AlIn$_5$N$_6$ (10-10) in #157, film thickness 10.5 Å by DFT-PBE -> surface formation energy 1.3 J m⁻²
NbMnP in Pnma by RPBE -> magnetic moment per atom 0.3 μ_B/atom
BaSc2HfO6 in Pmc21 by DFT-PBE -> calculated bandgap energy 3.6 eV
rock-salt titanium mononitride (001), film thickness 10.5 Å by DFT (LDA) -> vacuum work function 3.3 eV [experiment: TiN (Fm-3m): work function 4.5 eV (approximate value)]
ReMo₃S₈ in No. 25 by GFN1-xTB (tight binding) (remark: doubtful: it relaxed to a cell whose proportions differ from the given one's by over 8%) -> incompressibility 52 GPa
Cu3Se2 in P-421m by PET-OMAD-S (machine-learned potential) -> volume per atom 17 Å3/atom [experiment: volume 17.56 Å³/atom (diffraction)]
Hf$_2$GeSiO$_8$ in #12 by DFT-PBEsol -> CBM effective mass 0.38 mₑ
Sr$_2$HfSnO$_6$ in #87, Pb atom occupying a Sn lattice site, 1 out of 4 by DFT-PBE (remark: doubtful: it includes the strain energy of another functional's geometry) -> substitution energy E$_{sub}$ 2.9 eV
Co3PdSi4 in R3 by DFT (LDA) -> calculated bandgap energy 0.0 eV
Cs2HfS3 in P21/m by PET-MAD-S 1.6 (machine-learned potential) -> incompressibility 33 GPa
CoNiPt2 in I4/mmm by EAM (force field) -> incompressibility 223 GPa
HfTiO$_4$ (hafnium titanate) in #8, N atom occupying an O lattice site (next to 1 Hf and 2 Ti), N doping level: 12.5% by DFT-PBE -> net spin magnetization integrated over the cell 1 Bohr magnetons, maximum site-projected spin moment 0.598 Bohr magnetons
Ge₃SSeTe(010) surface in Cm, #8, 4.0 Å thick film by HSE06@PBE -> ionisation energy 5.4 eV
NbP in P63/mmc, O substituting for P, 5.56% O by DFT-PBE -> near-Fermi-level density of states (DOS, window half-width ≈ 0.4 eV) 0.406 states/eV per atom
beta-tin silicon in #141, neutral lattice vacancy, 32 atoms per supercell, pure elements as reference by DFT-PBEsol -> ΔE$_f$ 1.1 eV [experiment: Si (Fd-3m): vacancy formation energy 4 eV (high-purity bulk, annealed in hydrogen)]
AsPTe3 in C2/m, sheet, 3 layers by r2SCAN+D3(BJ) -> CBM effective mass 0.09 mₑ
MoP in P-6m2, (11-20) surface, 8.0 Å film by rev-vdW-DF2 -> vacuum work function 4.8 eV
CoCuSi$_4$ (11-20) in #166, film thickness 7.7 Å by DFT-PBEsol -> surface formation energy 1.3 J m⁻²
W2MoSi6 in C2/m by RPBE -> near-Fermi-level density of states (DOS, window half-width ≈ 0.2 eV) 0.083 states/eV per atom
TaAs$_2$ (tantalum diarsenide) in #12, (110) facet, film thickness 6.2 Å by PET-OMAD-S (machine-learned potential) -> surface formation energy 1.5 J m⁻²
NaBiTe2 in R-3m, Sn substituting for Bi, 1 in 7 by DFT-PBE (remark: doubtful: the moment doesn't fit the electron count, so bands are partly filled on this k-mesh) -> net spin magnetization integrated over the cell 0.750 Bohr magnetons, maximum site-projected spin moment 0.110 Bohr magnetons
Mg$_3$ZnCd$_2$Te$_6$ in #8 by DFT-PBEsol -> ε(0) 10
WSSe in C2/m, sheet, 2 layers by DFT (LDA) -> ionisation energy 5.3 eV
CdSn$_5$O$_6$ in #25, sheet, 1L nanosheet by r2SCAN+D3(BJ) -> cleavage energy 0.5 J m⁻²